Calculated properties

Compound  Symmetry  Functional  Volume per atom [Å³/atom]  experiment
ThZnAs2  P3m1  HSE06  26.1  -
Li8BaAu  P-3m1  r²SCAN+rVV10  23.5  -
La2ON  P4/mmm  r²SCAN+rVV10  17.6  -
CdIn2Se4  P3m1  HSE06+D3  26.8  -
NaYS2  R-3m  r2SCAN  22.6  volume = 22.49 Å³/atom (302 K, diffraction)
La2ZnO4  P-3m1  r2SCAN  18.1  -
Pt2In6Te  I4/mmm  PBE  26.3  -
CaOs2Si2  I4/mmm  r2SCAN  17.0  -
CuCl  P3121  r2SCAN  21.2  CuCl (P63mc): volume = 21.25 Å³/atom (diffraction)
Na2LiAlF6  I4_1/acd  PBE0  12.0  Na2LiAlF6 (P21/c): volume = 10.63 Å³/atom (293 K, diffraction)
K2Ti2O5  C2/m  HSE06  15.7  -
CrSeS  C2/m  r²SCAN+rVV10  19.0  -
BiSbS2I2  Pmn2_1  r²SCAN+rVV10  30.5  -
Tc3Si2  I4/mmm  r2SCAN  13.0  -
ZrRh2P2  P-3m1  r2SCAN  15.8  -
CaMgNiAl2Si  Cmcm  r2SCAN  17.8  -